Simulation summary

With DFT-PBEsol, we obtain for a thin (100)-oriented layer of PS2Sc4Si (thickness ≈ 10 Å) a lattice parameter along the a axis of 5.238 Å, a b of 10.49 Å, an average distance from each atom to its closest neighbor of 2.562 Å and a distance between the outermost atomic planes of 8.265 Å. With DFT-r2SCAN, we obtain for Ba2CaTeO6 (space group Fm-3m) a V/N of 14.9 Å3/atom. Calculations on hexagonal CoFe2Ga3Zr3 (space group P-6) with MACE-MPA-0 (machine-learned potential) yield a compression modulus of 133 GPa. Calculations on In3PAs2 (space group P3m1) with DFT-HSE06 yield a calculated largest energy gap near the Fermi level of 0.664 eV and a calculated occupied-unoccupied gap of 0.664 eV. Experimentally, In3PAs2 (alloy, F-43m) has a band gap of 0.7 eV (0 K, transmission edge and photoluminescence). Calculations on MgPd5Ag4 (space group P4/mmm) with r2SCAN+rVV10 yield a V/N of 15.7 Å3/atom. With r2SCAN+D4, we obtain for a sheet of Sb2Se3 a CBM effective mass of 0.14 m_e. Calculations on the neutral S vacancy (V_S) (next to 3 Pt) in monoclinic IrPt2S6 (space group C2/m) (27-atom simulation cell) with v2-sregTM yield a density of states within about 0.4 eV of the Fermi energy of 0.408 states/eV per atom. Calculations on Sc3Ru2Al (space group P4/mmm) with optB88-vdW (remark: doubtful: it includes the strain energy of another functional's geometry) yield a ΔHf of -0.65 eV per atom. Calculations on α-VIr (space group Cmmm) with DFT-PBEsol yield a V/N of 13.4 Å3/atom. Measurements on it find a volume of 13.67 Å³/atom (diffraction). With DFT-PBEsol, we obtain for a Sc-for-Ti substitution (Sc_Ti) in O2Ti-II (1/16 substitution) a lattice parameter along the a axis of 4.552 Å, a b of 5.511 Å, a c of 4.911 Å, a mean dopant–neighbour distance over the 6 closest atoms of 2.074 Å and a volume change per atom of 1.276 %. Calculations on MgZn2 (space group C2/c) with DFT-PBEsol yield a V/N of 16.1 Å3/atom. Experiment gives MgZn2 (P63/mmc) a volume of 16.23 Å³/atom (diffraction). Calculations on a thin (001)-oriented layer of Nb2W (ca. 10 Å thick, outermost niobium exchanged for molybdenum) with optPBE-vdW yield a density of states within about 0.2 eV of the Fermi energy of 1.481 states/eV per atom.